Calculated properties

compound & symmetry & case & theory & remark & result & lab value \\
\hline
HfZrN$_2$O & I4mm, no. 107 & uniaxial strain ∥ [110]: +0.5% & MACE-MPA-0 (machine-learned potential) & - & average volume per atom 17.9 A^3/atom & - \\
CaFeOS & P2$_1$, no. 4 & -2.4% (100) biaxial strain & PET-OMat-S+D3(BJ) (machine-learned potential) & - & highest phonon frequency at q = 0 for the cell used in the calculation 559.1 cm^-1; E$_{strain}$ 8.741 meV atom⁻¹; direction-averaged in-plane stress σ$_{ip}$ (positive for tension) -3.343 GPa & - \\
Ag2Tl2S3Se & C2 & - & r2SCAN & - & average volume per atom 26.5 A^3/atom & - \\
SrPbCl$_4$ & P4/mmm, no. 123 & - & r2SCAN-L & - & calculated bandgap energy 3.56 eV & - \\
As$_4$Se$_3$ (tetraarsenic triselenide) & R$\bar{3}$m, no. 166 & - & r2SCAN+D4 & - & average volume per atom 22.9 A^3/atom & - \\
Li$_3$H$_3$I$_2$ClBr$_3$ & Cm, no. 8 & +1% (001) biaxial strain & MACE-MPA-0+D3(BJ) (machine-learned potential) & - & average volume per atom 25.1 A^3/atom & - \\
CaPtO3 & Cmcm & - & PBEsol & - & Voigt–Reuss–Hill shear modulus 75.27 GPa; aggregate Young's modulus Y (VRH) 196.2 GPa; isotropic Poisson ratio (VRH) 0.303; polycrystalline P-wave velocity 5.667 km s⁻¹; transverse elastic wave velocity in the polycrystal 3.011 km s⁻¹; Debye temperature derived from elastic moduli 446.1 K & - \\
Ga$_2$AlPAs$_2$ & P3m1, no. 156 & - & HSE06 & - & transverse elastic wave velocity in the polycrystal 3.363 km s⁻¹; Debye temperature derived from elastic moduli 396.3 K & - \\
CdCuSb & F-43m & - & PBEsol & - & average volume per atom 20.4 A^3/atom & - \\
MgSc2Co2 & Immm & at 1.5 GPa & r2SCAN & - & minimum optical phonon frequency ω$_{min}$ at the Γ point (imaginary modes negative) 126.2 cm^-1 & - \\
Cs$_2$PdH$_6$ & Fm$\bar{3}$m, no. 225 & - & WC & - & electron effective mass 1.06 m_0 & - \\
Y$_2$N & R$\bar{3}$m, no. 166 & cell parameters taken from In$_2$N & HSE06 & - & calculated bandgap energy 0.00 eV & - \\
ordered Ge$_{0.25}$Si$_{0.75}$ & P$\bar{6}$m2, no. 187 & - & PET-MAD-S 1.6 (machine-learned potential) & without LO-TO splitting & top zone-centre optical mode 497 cm^-1 & Ge0.25Si0.75 (diamond-type random alloy, Fd-3m): highest zone-centre phonon 502 cm⁻¹ (film, 300 K, Raman scattering) \\
CaIr$_2$SiPb & I4mm, no. 107 & cell parameters taken from CaIr$_2$SiGe & HSE06 & - & calculated bandgap energy 0.00 eV & - \\
HfTiSnO6 & P312 & - & r2SCAN & - & static k value 31.7 & - \\
KTlLi3I5 & Cm & - & MACE-MPA-0 (machine-learned potential) & - & transverse elastic wave velocity in the polycrystal 0.904 km s⁻¹; Debye temperature derived from elastic moduli 91.76 K & - \\